DFT results

Sr2ZrSnO6 [P4/mmm], on the lattice of Ba2ZrSnO6 by MACE-MPA-0 (machine-learned potential) -> lowest zone-center optical phonon frequency (negative if imaginary) -134.6 cm-1
Pb4SSeTe2 [Pmm2] by PET-OMAD-S (machine-learned potential) -> lowest zone-center optical phonon frequency (negative if imaginary) -64.26 cm-1
B2 MgAu [Pm-3m], +1.5% biaxial strain in the (111) plane by revPBE+D3(BJ) -> average volume per atom 17.2 Å^3/atom; vs observed: unstrained MgAu (Pm-3m): volume 17.48 Å³/atom (diffraction)
TaNbN2 [P-6m2] by PET-OMAD-S (machine-learned potential) -> average volume per atom 10.7 Å^3/atom
Co2Te3 [R-3] by PBE+D2 -> density of states within about 0.2 eV of the Fermi energy 0.729 states/eV per atom, spin polarization P close to the Fermi level -24.83 %, largest atomic spin magnetic moment 0.707 μ_B
CuGaS2 (copper gallium sulfide) [P3m1] by MACE-MPA-0 (machine-learned potential) -> arithmetic mean of the Voigt and Reuss shear moduli 24.97 GPa, VRH-averaged elastic modulus E 66.64 GPa, elastic tensor component C11 106.2 GPa, elastic tensor component C12 56.59 GPa, elastic tensor component C13 38.57 GPa, elastic tensor component C33 122.6 GPa
beta-gallium selenide, under 1 GPa by DFT (LDA) -> directional harmonic mean hole mass ⟨1/mh*⟩⁻¹ 0.184 m_0; vs observed: GaSe (hexagonal, P63/mmc) at ambient pressure: hole mass 0.8 m_e (in the basal plane)
ScInAlN3 [P3m1], uniaxially strained by -0.75% along [11-20] by MACE-MPA-0 (machine-learned potential) -> total energy per atom referenced to zero strain 0.570 meV/atom, uniaxial stress (+ tensile, − compressive) -2.227 GPa
NiW2 [Fm-3m] by DFT-PBE -> density of states within about 0.2 eV of the Fermi energy 1.241 states/eV per atom
GeSiO4 [Cmmm] by DFT-PBEsol (remark: without LO-TO splitting) -> highest phonon wavenumber at q = 0 (without LO–TO splitting) 879 cm-1
Ga5AlP6 [P3m1], (0001)-plane biaxial strain: +0.5% by PET-OMat-S (machine-learned potential) -> average volume per atom 21.1 Å^3/atom
WSSe [P-3m1], P-3m1 ordering, 14% unlike pairs by vdW-DF-C09 -> calculated energy band gap 0.34 eV; vs observed: WSSe (P3m1): optical gap 1.89 eV (film, 1 layer, 4 K, reflectance contrast and photoluminescence)
Sr2ZnS3 [Pnma], (001)-plane biaxial strain: +1.2% by DFT-PBE -> electron effective mass m* 0.37 m_0
YSc2GaN4 [P4/mmm] by DFT (LDA) (remark: doubtful: the gap is so narrow that the bands may be crossed or inverted) -> calculated energy band gap 0.06 eV
TiVO4 [Pmn21] by HSE03 -> magnetic moment 0.17 μ_B/atom
HfZrTiN3 [P3m1], +2.4% uniaxial deformation along [11-20], cell otherwise fixed by AM05 -> density of states within about 0.2 eV of the Fermi energy 0.347 states/eV per atom
Cd2MnZnTe4 [Cm] by DFT-PBEsol -> shortest Mn–neighbor distance in the first coordination shell 2.673 angstrom, longest center-to-vertex distance in the Mn coordination polyhedron 2.717 angstrom
4H-germanium, (10-10)-plane biaxial strain: +2.25% by DFT-PBEsol -> lowest zone-center optical phonon frequency (negative if imaginary) 47.29 cm-1
diamond cubic silicon by DFT (LDA) -> Poisson's ratio from the Hill-averaged bulk and shear moduli 0.235, calculated Vickers hardness (empirical relation) 9.380 GPa, polycrystalline longitudinal sound velocity 8.717 km/s, transverse elastic wave velocity in the polycrystal 5.129 km/s, Debye temperature ΘD from the average sound velocity 626.1 K; vs observed: Poisson's ratio 0.27 (diamond, single crystal, 300 K), Vickers hardness 1100 kgf/mm², longitudinal speed of sound 9.04 km/s, transverse speed of sound 5.34 km/s, Debye temperature 640 K (diamond, 300 K)
AgCu4In [P-6m2] by TPSS -> density of states within about 0.2 eV of the Fermi energy 0.314 states/eV per atom
Ge2COS [Cc] by MS2 (remark: doubtful: it includes the strain energy of another functional's geometry) -> formation energy per atom -0.16 eV per atom
Mg4SnSiO8 [F-43m] by SevenNet-0+D3(BJ) (machine-learned potential) -> formation energy per atom -2.61 eV per atom
Mn3CoNi4 [Cmmm] by DFT-PBE (remark: doubtful) -> density of states within about 0.2 eV of the Fermi energy 0.866 states/eV per atom, spin polarization P close to the Fermi level -33.77 %
AuAgGa4 [Pmn2_1], (010)-plane biaxial strain: +1.6% by DFT-PBEsol -> longest center-to-vertex distance in the Au coordination polyhedron 2.958 angstrom, out-of-plane strain ε⊥ for the (010) orientation -1.566 %
SrAlGeH [P3m1] by DFT-PBEsol -> average volume per atom 18.9 Å^3/atom
CuPt-ordered In2PAs by SevenNet-l3i5 (machine-learned potential) -> lowest zone-center optical phonon frequency (negative if imaginary) 52.42 cm-1
TiSn3Se8 [P2/m], (100)-plane biaxial strain: +1.5% by PBE+D3(BJ) -> density of states within about 0.4 eV of the Fermi energy 0.404 states/eV per atom, total energy per atom referenced to zero strain 3.363 meV/atom, mean in-plane stress (negative in compression) 1.400 GPa
alpha-gallium nitride by GFN1-xTB (tight binding) -> elastic tensor component C44 42.45 GPa, Poisson's ratio from the Hill-averaged bulk and shear moduli 0.269, calculated Vickers hardness (empirical relation) 7.985 GPa, polycrystalline longitudinal sound velocity 5.588 km/s, transverse elastic wave velocity in the polycrystal 3.140 km/s, Debye temperature ΘD from the average sound velocity 442.8 K; vs observed: C44 103 GPa (wurtzite), Poisson's ratio 0.183 (298 K), microindentation hardness 12 GPa (300 K), longitudinal speed of sound 7.8 km/s (from the single-crystal elastic constants), transverse speed of sound 4.444 km/s (single crystal, average of measured single-crystal elastic constants), Debye temperature 600 K (wurtzite)
fluorite-type AuIn2, (001)-plane biaxial strain: -1% by MACE-MPA-0 (machine-learned potential) -> average volume per atom 24.8 Å^3/atom; vs observed: unstrained AuIn2 (Fm-3m): volume 22.91 Å³/atom (diffraction)
Cs2Pb2Cl3IBr2 [Pmm2] by DFT-PBEsol -> longest center-to-vertex distance in the Pb coordination polyhedron 3.079 angstrom
Ce2ZrS6 [P-3m1] by DFT (LDA) (remark: doubtful: the gap is so narrow that the bands may be crossed or inverted) -> calculated energy band gap 0.12 eV
Mo2V2S7Se [P3m1] by optB88-vdW -> magnetic moment 0.13 μ_B/atom